According to r2SCAN meta-GGA, In6IrO12 [#148] has a pressure coefficient of the highest-frequency mode of 4.8 cm-1/GPa, a −∂ln ν/∂ln V for the topmost phonon mode of 1.11, a minimum phonon Gruneisen parameter with a low-frequency cutoff of 50 cm-1 of 0.81 and a B of 170 GPa.

At the HSE06+SOC level, TaO2 [#88] shows an intrinsic Seebeck coefficient at 900 K with DOS scattering of -593 uV/K.

At the r2SCAN meta-GGA level, wurtzite-kesterite Ag2ZnSiS4 shows a direction-averaged coefficient of linear thermal expansion (CLTE) at room temperature of 9.3 10⁻⁶/K, a mean αL (300–1000 K) of 10.1 10⁻⁶/K, a coefficient of thermal expansion at room temperature in the full quasiharmonic approximation of 9.7 10⁻⁶/K, a Grüneisen parameter γ at room temperature of 1.03, a thermal pressure coefficient at room temperature of 1.8 MPa/K and a relative volume increase due to zero-point motion of 0.55 % of volume.

At the HSE06 hybrid DFT level, MgV2O4 [#1] shows an optical dielectric constant of 4.22, a n of 2.05, a birefringence magnitude of 0.044, a R (below Eg) of 0.119 and an electronic polarisability of 9.24 Å³ per formula unit.

According to r2SCAN meta-GGA, YBi2O4Br [P4/mmm] has a cell volume per atom of 17.4 Å^3/atom. In experiments on it, the volume is 17.10 Å³/atom (diffraction).

At the r2SCAN meta-GGA level, Ta3B2 [#127] (at 300 kelvin) (remark: metallic, and in good metals electrons carry most of the heat; the lattice part leaves out scattering by electrons, so may be too high) shows an electronic thermal conductivity from the Wiedemann–Franz law at room temperature of 79 W/m-K, a lattice thermal conductivity κL of 170 W/m-K, a lattice thermal conductivity κ_pure of isotopically pure material of 170 W/m-K, a phonon thermal conductivity for a grain size of 100 nm of 41 W/m-K, a thermal diffusivity of the lattice of 65 mm²/s, a volumetric heat capacity at constant volume of 2.65 MJ/(m³ K) and a Cv-weighted anharmonic phonon linewidth as % of frequency of 0.095.

At the HSE06+SOC level, valence-band holes in C12H12CdN12 [#2] (remark: The holes are so heavy that they may hop rather than move in bands, which the calculation assumes) shows a Seebeck coefficient at 900 K and a carrier concentration of 1e+18 cm⁻³ of 839 uV/K, a Seebeck coefficient at 900 K and a carrier concentration of 1e+19 cm⁻³ of 641 uV/K, a Seebeck coefficient at 900 K and a carrier concentration of 1e+20 cm⁻³ of 442 uV/K and a Seebeck coefficient at 900 K and a carrier concentration of 1e+21 cm⁻³ of 242 uV/K.

According to r2SCAN and r2SCAN+rVV10, 3R-MoSeS has an ε(0) of 12.8.